formula & symmetry & case & functional & result & measured \\
\hline
orthorhombic ScHf$_3$N & Pmn2$_1$, orthorhombic & (010) surface & r2SCAN meta-GGA & WF 3.43 eV & - \\
MnFeNi4 & C2/m & - & r2SCAN meta-GGA & mass density 8.51 g/cm3; decomposition energy (negative if stable) 95 meV atom⁻¹; energy of cohesion 4.49 eV atom⁻¹; electronic density of states at the Fermi level N(E$_F$) 0.60 per eV per atom & - \\
Ta6Si2O9N2 & P-3m1 & - & DFT (PBEsol) & average volume per atom 11.3 Å³/atom & - \\
cubic CsAu & Fm$\bar{3}$m, cubic & (100) surface & r2SCAN meta-GGA & surface energy σ 0.10 J/m^2 & - \\
trigonal TaMo$_2$ & P$\bar{3}$m1, trigonal & - & r2SCAN meta-GGA & net magnetization 0.00 μ_B/atom & - \\
cubic Ti$_4$As$_3$ & I$\bar{4}$3d, cubic & - & DFT (PBEsol) & bulk modulus B$_0$ 146 GPa & - \\
Ni2HfS4 & I41/a & - & r2SCAN meta-GGA & ΔE$_f$ -0.98 eV atom⁻¹ & - \\
ScZrNbMoC4 & P3m1 & - & r2SCAN meta-GGA & calculated E$_{gap}$ 0.00 eV & - \\
monoclinic AgCuHgZnI$_6$ & C2, monoclinic & - & r2SCAN+rVV10 & pressure coefficient of the mean refractive index 51.23 10⁻³ per GPa; maximum stress-optic coefficient 70.2 per TPa; max. AOFM for longitudinal acoustic waves 193.25 10⁻¹⁵ s³/kg; largest Brillouin scattering figure of merit n⁷p²/ρv 2285.6 10⁻⁹ m² s/kg & - \\
C1b MnPtSn & - & - & r2SCAN, from the optical spectrum & intraband plasma energy ħω_p 6.36 eV & - \\
tetragonal MgTi$_4$N$_4$ & I4/mmm, tetragonal & spin-orbit: if heavy & r2SCAN meta-GGA & phonon-limited resistivity at room temperature along the most conductive direction (r2SCAN, with any spin-orbit correction) 19.68 μΩ cm; ρ$_{max}$/ρ$_{min}$ over directions (r2SCAN, SOC-corrected where applicable) 6.12; Ziman resistivity ρ$_e$-ph at T = 77 K (r²SCAN plus SOC correction, if any) 1.97 μΩ cm; r2SCAN phonon-limited temperature coefficient of resistivity α at room temperature with any correction for spin-orbit coupling 0.439 % per K; electron Drude lifetime τ$_D$ at room temperature from r2SCAN, with spin–orbit correction if any 5.6 fs; plasma frequency (r2SCAN, with any SOC correction) 5.64 eV & - \\
monoclinic W$_6$O$_{15}$N & P2/m, monoclinic & - & r2SCAN, for the best-conducting or the mean polarisation & energy of the first plasmon for the polarisation of highest conductivity or averaged over polarisations 2.17 eV & - \\
tetragonal Ag$_3$InGa$_2$Se$_6$ & I$\bar{4}$, tetragonal & - & r2SCAN+rVV10 & average volume per atom 25.5 Å³/atom & - \\
HfSn2S4 & Pnma & (001) surface & r2SCAN+rVV10 & surface energy σ 0.23 J/m^2 & - \\
Ca2WRe2O12 & C2/c & (11-1) surface & r2SCAN meta-GGA & surface energy σ 0.27 J/m^2 & - \\
GaV3O9 & C2/c & - & r2SCAN meta-GGA & net magnetization 0.00 μ_B/atom & - \\
orthorhombic Ca$_2$Mg(CO$_3$)$_3$ & P2$_1$2$_1$2$_1$, orthorhombic & - & DD-r2SCANH & calculated E$_{gap}$ 9.43 eV & - \\
orthorhombic CsRbAl$_6$Ge$_2$Sb$_4$ & Pmn2$_1$, orthorhombic & - & HSE06 hybrid DFT & ΔE$_f$ -0.25 eV atom⁻¹ & - \\
tetragonal Bi$_2$Sb & I4/mmm, tetragonal & (103) surface & r2SCAN+rVV10 & WF 4.32 eV & - \\
cubic PbTh$_7$O$_{16}$ & Fm$\bar{3}$m, cubic & - & HSE06 hybrid DFT & mass density 10.12 g/cm3; decomposition energy (negative if stable) 64 meV atom⁻¹ & - \\
β-As2Te3 & R-3m & temperature: 300 & Boltzmann equation in r2SCAN+rVV10 & mean phonon Γ/ω at room temperature (r2SCAN BTE) 36.84 % & - \\
orthorhombic AlSi$_4$C$_4$N & Pmn2$_1$, orthorhombic & - & r2SCAN meta-GGA & net magnetization 0.00 μ_B/atom & - \\
orthorhombic Pd$_3$AuO$_4$ & Cmmm, orthorhombic & - & Meep, on r2SCAN & polarization extinction ratio (PER) of the wire grid at 193 nm 27.5 dB; wire-grid transmission for the passed polarisation at 193 nm 28 % & - \\
orthorhombic ZnZr$_6$S$_4$ & Cmcm, orthorhombic & - & r2SCAN meta-GGA & mean interband contribution to Im ε between 800 and 2500 nm 42.2; ⟨σ$_{abs}$⟩/V over the 700–1350 nm band for a small sphere in H₂O 5.1 μm² per μm³; ⟨σ$_{abs}$⟩/V over the 400–700 nm band for a small sphere in H₂O 19.9 μm² per μm³ & - \\
NaInSn3Ge2 & P21212 & - & HSEsol & calculated E$_{gap}$ 0.47 eV & - \\
orthorhombic Fe$_2$TiO$_5$ & Pbcn, orthorhombic & - & r2SCAN+U & maximum magnetic moment on an individual atom 3.87 Bohr magnetons; spontaneous magnetization 0.00 T; ferromagnetic stabilization energy relative to the lowest competing magnetic order -126 meV per magnetic atom & - \\
trigonal Pd$_2$Ga$_2$Al & P$\bar{3}$m1, trigonal & (11$\bar{2}$0) surface & r2SCAN meta-GGA & WF 4.73 eV & - \\
triclinic InV$_2$O$_6$ & P$\bar{1}$, triclinic & - & Boltzmann equation in the hybrid HSE06 & mean relative phonon linewidth at room temperature (HSE06) 3.3 % & - \\
orthorhombic Na$_2$CuAs & Cmcm, orthorhombic & - & r2SCAN meta-GGA & shear elastic modulus 21 GPa; Young's modulus E 53 GPa & - \\
CsGd2CuS4 & Cmcm & (110) surface & r2SCAN+rVV10 & surface energy σ 0.69 J/m^2 & - \\
Ag2SiO3 & P21/c & - & r2SCAN meta-GGA & average volume per atom 13.4 Å³/atom & Ag2SiO3 (P212121): volume = 13.35 Å³/atom (diffraction) \\
Cs3Lu2Ge3TaTeO16 & Cm & - & r2SCANh & static ε$_r$ 7.3 & - \\